First-principles data

DFT-PBEsol gives MoTaW₆ [P4/mmm, No. 123] an elastic constant C33 of 523.5 GPa, an elastic constant C44 of 136.6 GPa, a ν (Hill average) of 0.295, a polycrystalline longitudinal sound velocity of 5.252 km/s, a polycrystalline transverse sound velocity of 2.832 km/s and a Debye temperature Θ_D from the average sound velocity of 374.7 K.

DFT-PBEsol gives BaLaMg₂Mn [P4/mmm, No. 123] an average DOS within approximately ±0.2 eV of the Fermi level of 1.050 states/eV per atom, a DOS spin polarization near E_F of -27.34 % and a largest local magnetic moment (spin contribution) of 1.712 μ_B.

WC predicts that ordered Mg₀.₅Cd₀.₅Se [P-6m2, No. 187] (remark: doubtful: the gap is so narrow that the bands may be crossed or inverted) has a calculated bandgap of 0.14 eV.

DFT-HSE06 gives In [Pm-3n, No. 223] an average DOS within approximately ±0.2 eV of the Fermi level of 0.432 states/eV per atom.

DFT-HSE06 gives FeMn₂Pb₃ [Cmmm, No. 65] (keeping the Mn₂FeSn₃ lattice) a calculated bandgap of 0.00 eV.

MACE-MPA-0 (machine-learned potential) predicts that AuGaGeSe₄ [I-4, No. 82] (remark: without LO-TO splitting) has a highest phonon wavenumber at q = 0 (without LO–TO splitting) of 233 cm-1.

SevenNet-0+D3(BJ) (machine-learned potential) gives CCdCsFO₃ [P-6m2, No. 187] a lowest Γ-point phonon frequency excluding acoustic modes (imaginary reported as negative) of -237.8 cm-1.

DFT-r2SCAN gives STe₂Zn₃ [P3m1, No. 156] a calculated bandgap of 0.76 eV.

PET-OMat-S (machine-learned potential) predicts that BiCo₃O₈ [R-3m, No. 166] (at 20 GPa) has an atomic volume of 10.3 Å3/atom.

DFT-PBEsol predicts that K2AuCuSe2 [C2/m] (-1.5% biaxial strain in the (010) plane) has a reciprocal of the direction-averaged inverse hole effective mass of 0.332 m_e, an energy difference ΔE with respect to the unstrained lattice of 2.732 meV per atom and a mean biaxial stress (tension positive) of -0.920 GPa.

DFT-r2SCAN predicts that ordered Ba₁.₅Ca₀.₅Ag₂SeTeF₂ [I4mm, No. 107] (ε_biax = +1.6% in the (001) plane) has an energy difference ΔE with respect to the unstrained lattice of 1.895 meV per atom and a mean biaxial stress (tension positive) of 0.862 GPa.

SevenNet-0 (machine-learned potential) gives AlAs₅B₂Ga₂ [R3m, No. 160] (R3m configuration, 40% heteroatomic pairs) an atomic volume of 19.2 Å3/atom.

DFT-PBEsol predicts that CoNiPd₂Sb₈ [P-1, No. 2] has an atomic volume of 21.1 Å3/atom.

rev-vdW-DF2 predicts that F₄Pb [C2/c, No. 15] has a calculated E_g (direct) of 0.827 eV.

DFT (LDA) predicts that O₃S [P2₁/c, No. 14] (applied [001]–[010] shear of +6.75%) has a m_e* of 0.78 m_e.

DFT-HSE06 gives IrRu7 [Fm-3m] (remark: doubtful: it includes the strain energy of another functional's geometry) a heat of formation of 0.08 eV/atom.

DFT-PBEsol predicts that Co₆GeV [P4/mmm, No. 123] has a lattice parameter a of 3.552 Å, a c of 6.803 Å, a crystallographic density D_x of 9.230 g cm⁻³, a ⟨d_NN⟩ of 2.453 Å, a distance from cobalt to the closest atom in its first coordination shell of 2.446 Å and a maximum distance from Co to its first-shell neighbors of 2.512 Å.

AM05 predicts that Hf4Fe3Pt [Pmmm] (no spin) has an average DOS within approximately ±0.4 eV of the Fermi level of 0.893 states/eV per atom.

r2SCAN+D3(BJ) predicts that BiSH [P3m1] has an atomic volume of 18.1 Å3/atom.

DFT-PBEsol predicts that CaTiCl6 [R-3m] (remark: doubtful) has a reciprocal of the direction-averaged inverse hole effective mass of 5.404 m_e.

DFT-PBEsol predicts that zinc-blende AlAs (ε_biax = -1% in the (001) plane) has an atomic volume of 22.7 Å3/atom. As measured, unstrained AlAs (F-43m) has a volume of 22.67 Å³/atom (diffraction).

N12-SX gives In₂Se [P-3m1, No. 164] an average DOS within approximately ±0.2 eV of the Fermi level of 0.249 states/eV per atom.

DFT-HSE06 predicts that Rb2TeBr2Cl2I2 [C2/m] (-1.5% uniaxial strain along [010]) has a calculated bandgap of 2.53 eV.

MACE-MPA-0 (machine-learned potential) gives V3NbMn4 [Pmmm] a Voigt–Reuss–Hill shear modulus of 86.92 GPa, a Hill Young's modulus E_H of 233.3 GPa, a ν (Hill average) of 0.342, a polycrystalline longitudinal sound velocity of 6.881 km/s, a polycrystalline transverse sound velocity of 3.371 km/s and a Debye temperature Θ_D from the average sound velocity of 484.0 K.